Simulation summary

WYF6 (Fm-3m) by DFT-r2SCAN → cell volume per atom 18.7 A^3/atom
Y2WMoGe2C (Cm) by SevenNet-0 (machine-learned potential) → cell volume per atom 18.7 A^3/atom
ordered SbAsSe1.5Te1.5 (R3m) by r2SCAN+D3(BJ) → cell volume per atom 27.5 A^3/atom
ordered Li3Pb2Ta0.5Nb0.5N4 (C2) by DFT-PBEsol → cell volume per atom 14.4 A^3/atom
CdO (Fm-3m) by DFT-HSE06 → cell volume per atom 13.2 A^3/atom; vs measured: volume 12.95 Å³/atom (diffraction)
InY3S6 (Cmc21) by DFT-r2SCAN → cell volume per atom 23.6 A^3/atom
AgCo4WNb2 (Pmmm) by DFT-r2SCAN → cell volume per atom 13.4 A^3/atom
C17Fe5PtO16 (P-1) by r2SCAN+D3(BJ) → cell volume per atom 14.3 A^3/atom
PtSCl2 (P-1), (100) plane strained biaxially by +1.2% by vdW-DF-C09 → cell volume per atom 21.2 A^3/atom
BiRh4P3S4 (P1), P1 ordered phase, 42% dissimilar pairs by DFT-HSE06 → cell volume per atom 16.0 A^3/atom
GaIn5NAs5 (Cm), at 2 GPa by DFT (LDA) → cell volume per atom 23.8 A^3/atom
Ga2Te3 (Imm2) by CHGNet 0.3.0 (machine-learned potential) → cell volume per atom 31.7 A^3/atom
AlRh3Ni3Ru (R3m) by SevenNet-0 (machine-learned potential) → cell volume per atom 12.8 A^3/atom
AgNaBeSiSe4 (I-4), I-4 ordered phase, 33% dissimilar pairs by DFT-PBEsol → cell volume per atom 22.6 A^3/atom
PNO2F6 (C2/m) by HSE06+D3 → cell volume per atom 12.2 A^3/atom
CdPbHg4Se2Te4 (C2) by DFT-HSE06 → cell volume per atom 33.6 A^3/atom
Ir3Cu5 (P4mm) by SevenNet-l3i5 (machine-learned potential) → cell volume per atom 13.3 A^3/atom
Ni4Fe3Co (P4/mmm) by PET-OMat-S (machine-learned potential) → cell volume per atom 11.1 A^3/atom
AlBNP (C2/m), at 15 GPa by DFT (LDA) → cell volume per atom 11.1 A^3/atom
InAl7As7Bi (Cm) by DFT-HSE06 → cell volume per atom 24.4 A^3/atom
PtNb (P4/nmm) by DFT-PBEsol → cell volume per atom 16.4 A^3/atom
CrNiCo4Al2 (R-3m) by DFT-r2SCAN → cell volume per atom 11.2 A^3/atom
WZn2MnO6 (P1), all spins aligned parallel by DFT-PBEsol → cell volume per atom 10.8 A^3/atom
Tb3TlRb2S6 (C2/m), at 0.5 GPa by MACE-MPA-0+D3(BJ) (machine-learned potential) → cell volume per atom 26.2 A^3/atom
ordered AgAlS1.5Te0.5 (C2) by PET-OMat-S (machine-learned potential) → cell volume per atom 23.8 A^3/atom
ordered CdS0.25Se0.5Te0.25 (P-4m2) by PET-OMAD-S+D3(BJ) (machine-learned potential) → cell volume per atom 27.7 A^3/atom
CuCo5 (P2/m), (010) plane strained biaxially by -3% by PET-OMat-S (machine-learned potential) → cell volume per atom 10.6 A^3/atom
HgPbS2 (P-4m2) by DFT (LDA) → cell volume per atom 28.7 A^3/atom
GeH2 (Pnma) by DFT-r2SCAN (remark: doubtful: it relaxed to a cell whose proportions differ from the given one's by over 8%) → cell volume per atom 13.1 A^3/atom
Cu4Zr6LuY (I4mm) by HSEsol → cell volume per atom 19.8 A^3/atom
B2 PuTe by DFT-PBEsol → cell volume per atom 26.0 A^3/atom; vs measured: PuTe (Fm-3m): volume 29.09 Å³/atom (diffraction)
V4CrRb2O13 (C2) by PBE+U → cell volume per atom 18.1 A^3/atom